Simulation summary

Experimentally, Ga2S3 (Cc) has a volume of 21.34 Å³/atom (294 K, diffraction). Calculations on alpha′-Ga$_2$S$_3$ (space group Cc) with DFT-LDA yield a cell volume per atom of 20 Å^3/atom.